Simulation summary

compound & symmetry & system & functional & average volume per atom [A^3/atom] & lab value \\
\hline
YAuCuIn & Imm2 & - & r2SCAN+D3(BJ)-ATM+SOC & 19.3 & - \\
Ta3TiMo2 & P4/mmm & - & DFT (PBEsol) & 16.6 & - \\
MnP-type platinum monogermanide & Pnma & (100) biaxial strain, ε = -1.5% & r2SCAN+SOC & 16.2 & unstrained PtGe (Pnma): volume = 16.08 Å³/atom (diffraction) \\
CdHg4Se4Te & Cm & - & Stillinger-Weber (force field) & 29.1 & - \\
calcium oxide & P6_3/mmc & (0001) biaxial strain, ε = -0.75% & DFT-LDA & 12.9 & unstrained CaO (Fm-3m): volume = 13.92 Å³/atom (298 K, diffraction) \\
Ba2ZrSnO6 & Fm-3m & - & optPBE-vdW & 14.9 & - \\
ordered Hg0.75Zn0.25S & P-43m & - & DFT (PBEsol) & 23.6 & - \\
LiTiRhSi & F-43m & - & PET-OMAD-S+D3(BJ) (machine-learned potential) & 12.5 & - \\
Nb4CoIr3 & I4/mmm & - & r2SCAN meta-GGA & 15.4 & - \\
NbRh2Al3 & P4/mmm & (001) biaxial strain, ε = -2% & OFR2 & 14.0 & - \\
HgPbS2 & P-4m2 & at 0.5 gigapascals & PBE0+SOC & 30.0 & - \\
LaCN2I & P2_1/m & - & DFT-LDA & 17.7 & - \\
WPd3 & I4/mmm & +2% [110] uniaxial strain & EAM (force field) & 15.8 & - \\
In4NPAs2 & P3m1 & - & GFN1-xTB (tight binding) & 24.6 & - \\
LiCo2P2 & I4/mmm & - & r2SCAN+rVV10 & 12.1 & - \\
CdAu2Al & P4/mmm & - & HISS+SOC & 17.5 & - \\